DFT results

According to r2SCAN+rVV10, Pb4MgSe2Te3 in I4mm has a volume per atom of 30.7 Å³/atom.
According to SevenNet-l3i5 (machine-learned potential), AuCuF<sub>6</sub> in R-3 (remark: without LO-TO splitting) has a maximum zone-center phonon frequency (no LO-TO splitting) of 453 cm⁻¹.
According to MACE-MPA-0 (machine-learned potential), MnSnCl<sub>6</sub> in P312 (remark: not the ground state) has a volume per atom of 24.8 Å³/atom.
According to r2SCAN, NiGeOS in P4/nmm has an electronic DOS in a window of about ±0.2 eV centered on the Fermi energy of 0.476 states/eV per atom.
At the PBEsol level, K<sub>4</sub>Ag<sub>3</sub>AuZr<sub>2</sub>S<sub>8</sub> in C2 (+1.6% axial strain in the [001] direction) (remark: doubtful) shows a hole effective mass (harmonic mean over directions) of 0.758 m_0.
At the MACE-MPA-0 (machine-learned potential) level, LaCoAuGa<sub>2</sub> in P4/nmm shows a heat of formation of -0.54 eV atom⁻¹.
At the PET-OMat-S+D3(BJ) (machine-learned potential) level, NpI<sub>3</sub> in P6<sub>3</sub>/m (remark: not the ground state) shows a heat of formation of -1.10 eV atom⁻¹. Measurements on NpI3 (orthorhombic, Cmcm) find a formation enthalpy of -499 kJ/mol (298 K).
At the LDA level, Sr2IrPtGa4 in Amm2 (+0.75% biaxial strain in the (001) plane) shows an electronic DOS in a window of about ±0.2 eV centered on the Fermi energy of 0.442 states/eV per atom.
According to PBEsol+DMFT, GeCu<sub>3</sub>O<sub>4</sub> in Pc has a calculated energy gap of 0.00 eV.
At the r2SCAN level, anti-ThCr2Si2-type Gd<sub>2</sub>BiO<sub>2</sub> ([001]–[100] shear strain: +3%) shows a magnetic moment of 2.80 μB/atom.
According to r2SCAN, FeCo<sub>9</sub>Pt<sub>2</sub> in P3m1 ((11-20) in-plane biaxial strain of +1%) has an electronic DOS in a window of about ±0.4 eV centered on the Fermi energy of 0.758 states/eV per atom, a spin polarisation near the Fermi level of -65.60 % and a largest single-site spin moment (m<sub>max</sub>) of 3.066 μ_B.
At the HSE06 level, Mn6ZnSn in P-6m2 (on the lattice of Mn6ZnGe) shows a magnetic moment of 2.45 μB/atom.
According to HSE06, LiTaPt<sub>2</sub> in P4/mmm has an electronic DOS in a window of about ±0.2 eV centered on the Fermi energy of 0.374 states/eV per atom.
At the PBEsol+D3 level, Ag<sub>2</sub>TeBr<sub>6</sub> in R-3 (remark: doubtful: it includes the strain energy of another functional's geometry) shows a heat of formation of -0.56 eV atom⁻¹.
At the PET-OMat-S (machine-learned potential) level, BaCuAg<sub>2</sub>In in I4mm (-1.5% axial strain in the [001] direction) shows a volume per atom of 25.0 Å³/atom.
According to r2SCAN, Rb<sub>4</sub>IrS<sub>4</sub> in C2/m (remark: not the ground state) has a magnetic moment of 0.33 μB/atom.
At the LDA level, Cl in Cmce (+2.25% axial strain in the [100] direction) shows a CBM effective mass of 1.79 m_0.
At the BLYP level, Ti<sub>5</sub>NbIr<sub>6</sub> in Immm shows an electronic DOS in a window of about ±0.4 eV centered on the Fermi energy of 0.664 states/eV per atom.
At the PET-OMat-S (machine-learned potential) level, Fe5GaAl2 in P4/mmm shows a volume per atom of 11.8 Å³/atom.
At the HSE06 level, KMnF<sub>3</sub> in I4/mcm (remark: not the ground state) shows a calculated energy gap of 3.90 eV.
According to r2SCAN, beta-ZrSi in Cmcm (-3% axial strain in the [001] direction) has a unit cell dimension a of 3.831 Å, a length of lattice vector b of 9.974 Å, a unit cell dimension c of 3.643 Å, a density ρ of 5.693 g/cm³, a ⟨d<sub>NN</sub>⟩ of 2.566 Å and a minimum first-shell coordination distance d<sub>min</sub> of Si of 2.408 Å. When ZrSi (Cmcm) is measured, a = 3.752, b = 9.9, c = 3.749 Å (powder, Debye-Scherrer X-ray diffraction, on the paper's own axes). When unstrained ZrSi (FeB type, Pnma) is measured, the density is 5.65 g/cm³ (x-ray).
At the r2SCAN+rVV10 level, VPtS<sub>3</sub>Se in Pm (constrained to the SnPtS<sub>3</sub>Se lattice) (remark: doubtful: the cells may differ in a second way, such as a distortion that only some of them made, so their differences needn't come from the stated change) shows a 589 nm reflectivity of 34.53 %, a real part of the complex refractive index at 589 nm of 3.266 and an extinction coefficient at 589 nm of 1.325.
According to HSE06, BiGa<sub>2</sub>FeO<sub>6</sub> in R3 (remark: not the ground state; doubtful: two programs disagree under PBEsol) has a calculated energy gap of 2.74 eV.
At the r2SCAN level, CoPtNi2Si4 in I4mm (remark: without LO-TO splitting) shows a maximum zone-center phonon frequency (no LO-TO splitting) of 452 cm⁻¹.
At the PBEsol level, ordered Al<sub>0.5</sub>Ga<sub>0.5</sub>SbO<sub>4</sub> in Cm shows a CBM effective mass of 0.29 m_0.
According to optB88-vdW, IrPtNi<sub>4</sub>Al<sub>6</sub> in I4mm has a heat of formation of -0.75 eV atom⁻¹.
According to HSE06+D3, α-CF4 in C2/c (at 2 GPa) has a unit cell dimension a of 8.120 Å, a length of lattice vector b of 4.050 Å, a unit cell dimension c of 7.873 Å, a density ρ of 2.577 g/cm³, a ⟨d<sub>NN</sub>⟩ of 1.324 Å and a minimum first-shell coordination distance d<sub>min</sub> of F of 1.323 Å. As measured, CF4 (C2/c) has a = 8.435, b = 4.32, c = 8.48 Å (diffraction, on the paper's own axes).
According to BEEF-vdW, Cu<sub>3</sub>FeSe<sub>2</sub>S<sub>2</sub> in Cmm2 has an electronic DOS in a window of about ±0.2 eV centered on the Fermi energy of 0.388 states/eV per atom, a spin polarisation near the Fermi level of 92.94 % and a largest single-site spin moment (m<sub>max</sub>) of 2.634 μ_B.
At the PBEsol level, SrCaS2O8 in R-3 (-0.8% uniaxial strain along [0001]) shows a calculated energy gap of 6.10 eV.
At the PBEsol level, TiPd<sub>2</sub>Co in P4/mmm shows an elastic stiffness constant C<sub>12</sub> of 164.3 GPa, an elastic stiffness constant C<sub>13</sub> of 152.5 GPa, an elastic stiffness constant C<sub>33</sub> of 321.3 GPa, an elastic stiffness constant C<sub>44</sub> of 134.1 GPa, a largest single-site spin moment (m<sub>max</sub>) of 0.960 μ_B and a magnetocrystalline anisotropy energy (positive for an easy axis) of -0.013 meV/atom.
At the HSE06+D3(BJ) level, FeI<sub>4</sub> in I-42m (remark: doubtful: it relaxed to a cell whose proportions differ from the given one's by over 8%) shows an electronic DOS in a window of about ±0.2 eV centered on the Fermi energy of 0.427 states/eV per atom, a spin polarisation near the Fermi level of 83.23 % and a largest single-site spin moment (m<sub>max</sub>) of 3.832 μ_B.
According to PET-OMat-S (machine-learned potential), Sr<sub>2</sub>CuO<sub>2</sub>Cl<sub>2</sub> in I4/mmm (+2% axial strain in the [110] direction) has an E<sub>strained</sub> − E<sub>unstrained</sub> of 2.889 meV/atom and a uniaxial normal stress (compression negative) of 2.505 GPa.